First-principles data

Cr2UTcO8 (Cmmm) by HSE -> calculated band gap 1.3 eV
TaAu3Zn2 (P4/mmm) by r²SCAN -> mean Bader charge (Ta) 1.20 e, mean Bader charge (Au) -0.78 e, mean Bader charge (Zn) 0.56 e
Ba2GaAsTe5 (Pnma) by r2SCAN+rVV10 -> electrons per atom (filled shells, As 4s) 1.9, band centre from the valence band top (filled shells, As 4s) -10.21 eV, electrons per atom (filled shells, As 4p) 3.0, band centre from the valence band top (filled shells, As 4p) -3.20 eV, electrons per atom (filled shells, Te 5s) 1.8, band centre from the valence band top (filled shells, Te 5s) -10.08 eV
Ba8Zn2Ga (C2/m) by r²SCAN -> magnetisation 0.006 T, spin polarisation at Fermi level -26 %
hatchite (TlAgPbAs2S5) by r2SCAN+rVV10 -> band centre from the valence band top (filled shells, Pb 6s) -6.83 eV, electrons per atom (filled shells, Pb 6p) 1.5, electrons per atom (filled shells, As 4s) 1.7, band centre from the valence band top (filled shells, As 4s) -10.49 eV, electrons per atom (filled shells, As 4p) 2.8, electrons per atom (filled shells, S 3p) 4.6
LaAu4Ge (Cmcm) by r²SCAN -> unscreened plasma energy of free electrons 4.10 eV, least unscreened plasma energy over polarisations 2.98 eV, lowest plasmon 11.97 eV, plasmonic quality −ε1/ε2 at 633 nm 0.25, sunlight absorbed by an opaque piece 38 %, daylight through a 10 nm film 28 %
C11H24BrNO2 (P-1) by r2SCAN+rVV10 -> bulk modulus 12 GPa
CsBiF6 (R-3) by r²SCAN -> electrons per atom (filled shells, Cs 5p) 6.0, band centre from the valence band top (filled shells, Cs 5p) -3.06 eV, electrons per atom (filled shells, Bi 6s) 0.9, band centre from the valence band top (filled shells, Bi 6s) -7.26 eV, electrons per atom (filled shells, Bi 6p) 0.8, band centre from the valence band top (filled shells, Bi 6p) -2.74 eV
AuNpI6 (C2/m) by r2SCAN+rVV10 -> states at Fermi level with spin-orbit coupling 0.25 per eV per atom
B33 ZrNi by r²SCAN -> volume 17 Å³/atom [experiment: volume = 16.65 Å³/atom (diffraction)]
Cu2RuGa (P4/mmm) by r²SCAN -> wavelength (dip in reflectance) 420 nm, reflectance (dip in reflectance) 45 %
Sr8Pd5Au (I-4) by r²SCAN -> elastic constant (C11) 66.8 GPa, elastic constant (C12) 17.8 GPa, elastic constant (C13) 18.1 GPa, elastic constant (C33) 67.8 GPa, elastic constant (C44) 9.8 GPa, elastic constant (C66) 8.9 GPa